HfZrSnGeO8 in Pm (-1.5% uniaxial strain along [001]) was studied in DFT (PBEsol), where its volume equals 11.6 Å³/atom.

Within r2SCAN meta-GGA, Fe6Co5Ni in #65 is found to have a volume of 11.4 Å³/atom.

Within PBE+D3(BJ), Zn2SbBr in P3m1 is found to have a volume of 28.8 Å³/atom.

Within PBE+U, Sr4VCr6O16 in #44 is found to have a volume of 17.4 Å³/atom.

Within PET-MAD-S 1.6 (machine-learned potential), inverse perovskite LiSrH3 in Pm-3m is found to have a volume of 11.0 Å³/atom.

SnGeSSe in #6 was studied in r2SCAN+rVV10, where its volume equals 24.3 Å³/atom.

Within MACE-MPA-0 (machine-learned potential), Mn3PdNi4 in #65 is found to have a volume of 12.6 Å³/atom.

Within r2SCAN+D3(BJ), cubic silicon nitride is found to have a volume of 8.2 Å³/atom. As measured, Si3N4 (P63/m) has a volume of 10.39 Å³/atom (150 K, diffraction).

Bi3As in #8 was studied in DFT (PBE), where its volume equals 32.9 Å³/atom.

Within PET-OMat-S (machine-learned potential), Y2Ru2GeSi in Pmn21 (+1% uniaxial strain along [100]) is found to have a volume of 18.5 Å³/atom.

CuAu-type InGaAs2 (+1.5% axial strain in the [110] direction) was studied in AM05, where its volume equals 25.7 Å³/atom.

Within DFT (PBEsol), RuPtCu2Al8 in #21 (under biaxial strain of -0.75% in the (001) plane) is found to have a volume of 15.0 Å³/atom.

Within DFT (PBE), Rb4FeSbCl12 in #123 is found to have a volume of 31.1 Å³/atom.

TaNbN2 in #51 was studied in DFT (PBE), where its volume equals 10.7 Å³/atom.

Ba2SnS4 in #40 was studied in DFT (PBE), where its volume equals 31.1 Å³/atom. As measured, Ba2SnS4 (Pna21) has a volume of 29.54 Å³/atom (diffraction).

ruthenium tetroxide in #15 (-0.8% axial strain in the [001] direction) was studied in PET-OMAD-S+D3(BJ) (machine-learned potential), where its volume equals 14.8 Å³/atom.

PX-phase lead titanate (under biaxial strain of +3.6% in the (001) plane) was studied in DFT (PBEsol), where its volume equals 15.3 Å³/atom. As measured, unstrained PbTiO3 (I4/m) has a volume of 14.65 Å³/atom (293 K, diffraction).

Within PBEsol+U, TaVO5 in #25 is found to have a volume of 12.9 Å³/atom. As measured, TaVO5 (Pnma) has a volume of 16.19 Å³/atom (diffraction).

Within MACE-MPA-0 (machine-learned potential), Fe3Pd in R-3m is found to have a volume of 13.1 Å³/atom. When Fe3Pd (Pm-3m) is measured, the volume is 13.91 Å³/atom (diffraction).

Hf2ZrNbO8 in #25 was studied in DFT (PBE), where its volume equals 11.2 Å³/atom.

BaGe2P2 in #139 was studied in PW91, where its volume equals 24.4 Å³/atom. As measured, BaGe2P2 (P42mc) has a volume of 24.66 Å³/atom (diffraction).

HfNb5CN5 in #156 (at a pressure of 12 GPa) was studied in DFT (PBEsol), where its volume equals 10.4 Å³/atom.

NiAg3 in #25 was studied in EAM (force field), where its volume equals 15.9 Å³/atom.

LaMoP3 in #40 was studied in SevenNet-0 (machine-learned potential) (remark: doubtful: it relaxed to a cell whose proportions differ from the given one's by over 8%), where its volume equals 23.5 Å³/atom.